Calculated properties

TiSiC<sub>2</sub> (P6<sub>3</sub>mc, #186), (0001)-plane biaxial strain: +3%
functional: PBE
cell volume per atom: 12 Å³/atom

B2 CoAl
functional: PBE
mass per unit volume: 6.118 g/cm^3
avg. NN distance r<sub>NN</sub>: 2.474 angstrom
a-axis length: 2.857 angstrom
mean Co-site bond distance (CN = 8): 2.474 angstrom
experiment: density 6.1 g/cm³, a = 2.864 Å (β, CsCl type)

LaSc5GaN7 (Cm)
functional: PET-OMat-S+D3(BJ) (machine-learned potential)
ΔE<sub>f</sub>: -1.7 eV per atom

RuWO<sub>5</sub> (I4mm, #107), at 1.5 GPa
functional: rSCAN
net spin moment: 0.2 μB per atom

In4SbAs3 (P-43m)
functional: PET-OMat-S (machine-learned potential)
theoretical Vickers hardness (H<sub>v</sub>, empirical model): 3.477 GPa
polycrystalline longitudinal sound velocity: 3.770 km/s
isotropic aggregate V<sub>S</sub>: 2.077 km/s
Debye temperature derived from elastic moduli: 218.6 K

Nb<sub>4</sub>Cr<sub>4</sub>CN<sub>3</sub> (Amm2, #38), shear strain of +2.25% between the [100] and [010] directions
functional: SevenNet-0 (machine-learned potential)
E(ε) − E(0): 2.364 meV/atom
shearing stress: 3.003 GPa

PbAl<sub>2</sub>HfO<sub>6</sub> (P4/mmm, #123)
functional: HSE06@PBE
computed smallest direct gap: 4.114 eV

Li2TaSbO6 (R3)
functional: PBEsol+U
computed smallest direct gap: 3.499 eV

ordered CdS<sub>0.5</sub>Se<sub>0.5</sub> (R3m, #160), (0001)-plane biaxial strain: +1%
functional: vdW-DF
cell volume per atom: 30 Å³/atom

CoNiAl (I4mm, #107)
functional: PET-OMat-S (machine-learned potential)
ΔE<sub>f</sub>: -0.3 eV per atom

B2 MgSc (Pm-3m, #221), at the lattice parameters of MgLu
functional: LDA
average DOS within approximately ±0.2 eV of the Fermi level: 1.307 states/eV per atom
average Fermi velocity: 3.040 10⁵ m/s

Hf2GeNbO8 (Amm2)
functional: PBEsol
mass per unit volume: 8.327 g/cm^3
avg. NN distance r<sub>NN</sub>: 2.009 angstrom
a-axis length: 3.549 angstrom
lattice parameter b: 7.068 angstrom
unit-cell parameter c: 10.35 angstrom
mean Ge-site bond distance (CN = 8): 2.269 angstrom

Sn2PbSeTe2 (P3m1)
functional: HSE06@PBE
remark: doubtful: the step to a band edge, which was taken from another method's bands, may not hold here
computed bandgap energy: 0.2 eV

YNi<sub>2</sub>Ge<sub>2</sub> (I4/mmm, #139)
functional: PBE
cell volume per atom: 16 Å³/atom

fluorite-type AuAl<sub>2</sub>, -0.75% uniaxial strain parallel to [001]
functional: PBEsol
cell volume per atom: 18 Å³/atom
experiment: unstrained AuAl2 (Fm-3m): volume 18.00 Å³/atom (diffraction)

Hf<sub>2</sub>CN (R-3m, #166), (11-20)-plane biaxial strain: +1%
functional: PET-MAD-S 1.6 (machine-learned potential)
cell volume per atom: 12 Å³/atom

MnGa<sub>2</sub>O<sub>4</sub> (Fd-3m, #227)
functional: MACE-MPA-0 (machine-learned potential)
remark: without LO-TO splitting
highest phonon wavenumber at q = 0 (without LO–TO splitting): 651 cm-1

BaCaF4 (P4/mmm), +1% biaxial strain in the (001) plane
functional: HSE06@PBE
computed bandgap energy: 8.3 eV

ordered Sn<sub>0.5</sub>Ge<sub>0.5</sub>S<sub>0.75</sub>Te<sub>0.25</sub>, 2D sheet
functional: SCAN
remark: doubtful
ionisation energy: 4.7 eV

In10GaSn (C2)
functional: AM05
cell volume per atom: 26 Å³/atom

BiTeI, 2D sheet
functional: PW91
electron effective mass m*: 0.19 mₑ

GeSb<sub>2</sub>STe<sub>3</sub> (R3m, #160)
functional: rev-vdW-DF2
a-axis length: 4.189 angstrom
unit-cell parameter c: 39.91 angstrom
mass per unit volume: 6.003 g/cm^3
avg. NN distance r<sub>NN</sub>: 2.899 angstrom

AgAu<sub>2</sub> (Cmcm, #63), (001)-plane biaxial strain: +1%
functional: PET-MAD-S 1.6 (machine-learned potential)
E(ε) − E(0): 0.892 meV/atom
mean in-plane stress σ<sub>∥</sub> (positive = tensile): 0.764 GPa

TiMoAl4 (Amm2), -1% biaxial strain in the (010) plane
functional: optB88-vdW
average DOS within approximately ±0.2 eV of the Fermi level: 0.654 states/eV per atom